We ran WC on K4TiO4 (space group P-1) (remark: doubtful: it includes the strain energy of another functional's geometry) and found that its formation energy per atom is -2.12 eV atom⁻¹. We ran DFT-PBE on NiCu₃ (space group Pmmm) (remark: doubtful) and found that its near-Fermi-level density of states (DOS, window half-width ≈ 0.2 eV) is 0.509 states/eV per atom. When the (110) surface of Ge2N2O (space group Cmc21) (19.7 Å film) is calculated with DFT-PBEsol, the ionization energy is 6.62 eV. We ran DFT (r2SCAN) on a (0001)-oriented t-tellurium surface (film thickness 7.9 Å) (remark: doubtful: it includes the strain energy of another functional's geometry) and found that its surface energy is 0.68 J/m². When LiNbO3-type lithium tantalate is calculated with SevenNet-0 (machine-learned potential), the formation energy per atom is -2.75 eV atom⁻¹. Measurements on it find a formation enthalpy of -1416 kJ/mol, or -2.935 eV/atom (rhombohedral, powder, 298 K, oxide melt solution calorimetry with thermochemical cycle). We ran DFT (LDA) on the (100) surface of SnO2 (space group I-4) (10.0 Å film) (remark: doubtful: it includes the strain energy of another functional's geometry) and found that its surface energy is -0.04 J/m². We ran DFT (LDA) on a (1 1 0)-oriented aluminum antimonide surface (space group F4̄3m) (film thickness 13.2 Å) and found that its calculated band-gap energy is 0.70 eV. Experimentally, bulk AlSb (F-43m) has a band gap of 1.65 eV (indirect). When a (112̄0)-oriented CuGaSSe surface (space group P3m1) (film thickness 3.9 Å) is calculated with PET-OMat-S (machine-learned potential), the surface energy is 0.14 J/m². We ran HSE06@PBE on BN (space group F-43m) and found that its calculated smallest valence-to-conduction band gap at the same k-point is 10.56 eV. In the lab, BN (hexagonal (layered), P63/mmc) shows a smallest direct gap of 6.42 eV (film, 300 K, photocurrent excitation spectroscopy). When the (110) surface of stishovite (SiO2) (space group P42/mnm) (11.9 Å film) is calculated with DFT (r2SCAN), the calculated band-gap energy is 4.80 eV. As measured, bulk SiO2 (P42/mnm) has an optical gap of 8.75 eV (single crystal, 290 K, optical absorption threshold). When Cs₂PdI₆ (space group I4/mmm) is calculated with DFT (r2SCAN), the atomic volume is 42.6 Å^3/atom. We ran DFT-PBE on the (11-20) surface of MoRuN2 (space group P63/mmc) (7.2 Å film) and found that its near-Fermi-level density of states (DOS, window half-width ≈ 0.2 eV) is 0.576 states/eV per atom. We ran DFT-PBE on a Sr dopant on a Ba site (13-fold site) in Ba₃Sc₂S₆ (space group Fmmm) (1/9 substitution) and found that its calculated largest spacing between adjacent energy levels near the Fermi level is 1.069 eV and its calculated highest occupied to lowest unoccupied eigenvalue gap is 1.069 eV. We ran PBE+D3(BJ) on a sheet of CdMgCl4 (space group C2/m) (2 layers) and found that its conduction-band effective mass is 0.44 mₑ. When a (1 0 0)-oriented TaNbSb₂ surface (space group Imm2) (film thickness 7.4 Å) is calculated with DFT-PBE (remark: doubtful: it includes the strain energy of another functional's geometry), the surface energy is 1.59 J/m². We ran PET-OMAD-S (machine-learned potential) on NaLiH₄N₂ (space group Fdd2) (remark: doubtful: the cell and its end members may not have kept one structure) and found that its ΔE_mix vs. Fddd NaH₂N and Fddd LiH₂N is 14.79 meV atom⁻¹. When Cs₂NF (space group Imm2) is calculated with DFT-PBEsol, the atomic volume is 25.4 Å^3/atom. When sodium stannate (space group C2/c) is calculated with DFT-PBEsol, the average distance from Sn to its 6 nearest neighbors is 2.109 Å. When MgZn2S2Se (space group P3m1) (under +1.5% of biaxial strain in the (0001) plane (on the ordered crystal's own axes)) is calculated with DFT-PBE, the length of lattice vector a is 4.040 Å and the unit-cell parameter c is 9.645 Å. We ran PBE+D3(BJ) on an atomically thin sheet of orthorhombic tungsten ditelluride (1 monolayer) and found that its workfunction is 4.35 eV. Experimentally, WTe2 (Pmn21) has a work function of 4.9 eV ((001) face, laser ARPES). When a (112̄0)-oriented HfSiC₂ surface (space group R3m) (film thickness 6.6 Å) is calculated with HSE06@PBE, the calculated smallest valence-to-conduction band gap at the same k-point is 1.638 eV. When the (0 0 1) surface plane of argutite (germanium dioxide) (film thickness 4.3 Å) is calculated with DFT-PBEsol, the ionization energy is 6.91 eV. We ran rev-vdW-DF2 on a sheet of 3R-MoS2 (space group R3m) (1 layer) and found that its conduction-band effective mass is 0.47 mₑ. When a neutral O vacancy (site 4 of 4) in ZrO2 (space group C2/m) (36-atom cell) is calculated with PBE0@PBE, the calculated largest spacing between adjacent energy levels near the Fermi level is 3.481 eV and the calculated highest occupied to lowest unoccupied eigenvalue gap is 3.389 eV. Experiment gives undoped ZrO2 (P21/c) a band gap of 5.5 eV. When the (10-10) surface of layered hexagonal AlN (space group P63/mmc) (5.7 Å film) is calculated with HSE06@PBE, the ionization energy is 5.84 eV. In experiments on AlN (P63mc), the ionisation energy is 9.5 eV (air-exposed epitaxial film, unchanged after sputter and anneal, synchrotron ARUPS). We ran DFT-PBEsol on Cd substituting for Ga (6-fold site) in Pt2Ga3 (space group P-3m1) (3.7% Cd) and found that its near-Fermi-level density of states (DOS, window half-width ≈ 0.4 eV) is 0.235 states/eV per atom. We ran optB88-vdW+U on a neutral O-site vacancy (site 3 of 3) in chromium trioxide (space group Ama2) (32-site supercell) and found that its net spin magnetic moment per cell is 2.001 μ_B and its max. atomic spin moment ms is 1.119 μ_B. When a (1 1 0)-oriented chalcopyrite InGaP₂ surface (film thickness 8.0 Å) is calculated with DFT-PBEsol, the calculated smallest valence-to-conduction band gap at the same k-point is 1.552 eV. As measured, bulk Ga0.5In0.5P (alloy, F-43m) has a band gap of 1.85 eV (direct). We ran DFT-PBE on the (001) surface of rock-salt CsCl (space group Fm-3m) (6.9 Å film) and found that its electron affinity is 1.13 eV. When ZrWGa6 (space group C2/m) is calculated with PET-OMat-S (machine-learned potential), the formation energy per atom is -0.18 eV atom⁻¹. We ran PBE+D3(BJ) on MgHg₂Zn₃S₆ (space group Cm) and found that its calculated largest spacing between adjacent energy levels near the Fermi level is 1.071 eV and its calculated highest occupied to lowest unoccupied eigenvalue gap is 1.071 eV. When a (1 1 1)-oriented cubic ceria surface (film thickness 6.3 Å) is calculated with DFT-PBE, the nearest-neighbor distance averaged over all atoms is 2.322 Å, the slab thickness between the outermost nuclei is 4.645 Å and the shortest interatomic contact is 2.303 Å.